Computed values

BaNiPdP4 (space group I-4m2, No. 119)
functional: SevenNet-l3i5 (machine-learned potential)
Voigt–Reuss–Hill shear modulus: 30.93 GPa
E_Hill: 84.08 GPa
C11: 148.7 GPa
C12: 72.64 GPa
C13: 78.80 GPa
C33: 139.0 GPa

Zr2TiS4Se2 (space group P3m1), +3% uniaxial strain along [11-20]
functional: SevenNet-l3i5+D3(BJ) (machine-learned potential)
volume per atom: 21.9 Å³ per atom

TaNb2VN4 (space group Pmm2, No. 25)
functional: r2SCAN+rVV10
volume per atom: 10.4 Å³ per atom

Mg2Y3 (space group P4/mmm, No. 123)
functional: PBEsol
ΔH_f: -0.07 eV/atom

ordered Cd0.25Zn0.75S0.75Se0.25 (space group Amm2, No. 38)
functional: PBEsol
ΔH_f: -0.69 eV/atom

C5H3I2N (space group Fmm2, No. 42), +0.75% uniaxial strain along [100]
functional: rVV10
volume per atom: 15.9 Å³ per atom
measured: unstrained C5H3I2N (Fmm2): volume 16.30 Å³/atom (148 K, diffraction)

Cr2Ir (space group Cmcm, No. 63)
functional: MACE-MPA-0 (machine-learned potential)
lowest q = 0 optical phonon frequency ν_opt (minus sign if imaginary): 61.48 cm^-1

PbHg3Te4 (space group I-42m, No. 121)
functional: r2SCAN
volume per atom: 38.5 Å³ per atom

MgRh6Pt (space group C2/m)
functional: r2SCAN
computed band gap: 0.00 eV

ZnSb2SeSCl2 (space group Cm, No. 8)
functional: AM05
electron effective mass m*: 0.30 m_e

CuCN (space group P6mm), +2.4% biaxial strain in the (11-20) plane
functional: BLYP
remark: doubtful: it relaxed to a cell whose proportions differ from the given one's by over 8%
electron effective mass m*: 0.49 m_e

Ag7Cu (space group C2/m, No. 12)
functional: r2SCAN+rVV10
volume per atom: 16.3 Å³ per atom

VMnIrRh (space group Pmmm, No. 47)
functional: r2SCAN
remark: doubtful
electronic DOS in a window of about ±0.2 eV centered on the Fermi energy: 0.944 states/eV per atom
mean Fermi speed: 3.538 10⁵ m/s
DOS spin polarization near E_F: -29.58 %
Voigt–Reuss–Hill shear modulus: 107.7 GPa
E_Hill: 275.7 GPa
largest atomic spin magnetic moment: 3.420 μB

NbPt (space group P2/m, No. 10), on the lattice of NbRh
functional: BEEF-vdW
electronic DOS in a window of about ±0.2 eV centered on the Fermi energy: 0.655 states/eV per atom

MgIn2Se4 (space group I422), at 4 GPa
functional: LDA
computed band gap: 0.00 eV

UAsSb (space group P4/nmm, No. 129)
functional: PBEsol
net magnetic moment μ: 0.00 Bohr magnetons per atom

Ba2ZrGeO6 (space group P4/mmm, No. 123)
functional: SevenNet-0 (machine-learned potential)
lowest q = 0 optical phonon frequency ν_opt (minus sign if imaginary): -240.5 cm^-1

Fe5B2Ga (space group I4/mcm)
functional: SevenNet-l3i5 (machine-learned potential)
volume per atom: 10.4 Å³ per atom

Ti4Mo3 (space group C2/m, No. 12), +3% biaxial strain in the (100) plane
functional: PBEsol
E_strain: 16.44 meV atom⁻¹
average in-plane normal stress (+ tensile, − compressive): 5.658 GPa

C10H2F4O2S (space group P-1, No. 2)
functional: PBEsol+D3(BJ)
computed band gap: 2.68 eV

Mo2CrPdN (space group P4/mmm, No. 123)
functional: HSE06
remark: doubtful
electronic DOS in a window of about ±0.2 eV centered on the Fermi energy: 0.437 states/eV per atom
DOS spin polarization near E_F: -8.53 %
largest atomic spin magnetic moment: 2.825 μB

Cs2CeCl6 (space group Fm-3m)
functional: PBEsol
ΔH_f: -2.10 eV/atom
measured: Cs2CeCl6 (phase not stated): formation enthalpy -1974.1 kJ/mol (298 K)

Sc2N3 (space group P-3m1, No. 164)
functional: OFR2
ΔH_f: -0.76 eV/atom

Co4AuSn5 (space group P4/mmm, No. 123)
functional: MS-PBEl
computed band gap: 0.00 eV

In4GaP4Sb (space group R3m)
functional: HSE06
computed band gap: 0.00 eV

PtCu2Al3 (space group P-3m1)
functional: PET-OMat-S (machine-learned potential)
Voigt–Reuss–Hill shear modulus: 29.05 GPa
E_Hill: 81.38 GPa
C11: 207.2 GPa
C12: 113.9 GPa
C13: 87.13 GPa
C33: 239.7 GPa

Y2TaMoCSi2 (space group Cm, No. 8)
functional: MN15-L
electronic DOS in a window of about ±0.2 eV centered on the Fermi energy: 0.387 states/eV per atom

CaFe2C2 (space group I4/mmm, No. 139), at 2 GPa
functional: r2SCAN
change in cell volume: -1.493 %

Cd3Se2S (space group Pm, No. 6)
functional: mBJ
electron effective mass m*: 0.20 m_e

SiCl4 (space group I-43m), at 0.5 GPa
functional: LDA
direction-averaged hole mass m_h (harmonic mean): 1.519 m_e

TaFe6Ga (space group P4/mmm, No. 123)
functional: PBEsol
net magnetic moment μ: 1.42 Bohr magnetons per atom

Na2VS2F (space group C2/m)
functional: PBEsol
K_0: 54 GPa